orthorhombic MgCdHg₂S₄ [Pmm2, #25] / HSE06 / theoretical E_gap 1.65 eV
tetragonal silver thiophosphate [I4̄2m, #121] / HSE06 / theoretical E_gap 2.21 eV; vs experiment: Ag3PS4 (Pmn21): band gap 2.43 eV (powder, diffuse reflectance)
stannite copper cadmium tin sulfide, +0.5% [100] uniaxial strain / HSE06 / theoretical E_gap 1.23 eV; vs experiment: unstrained Cu2CdSnS4 (tetragonal, I-42m): band gap 1.38 eV
tetragonal ScPt₂Hg [P4/mmm, #123] / HSE12s / theoretical E_gap 0.00 eV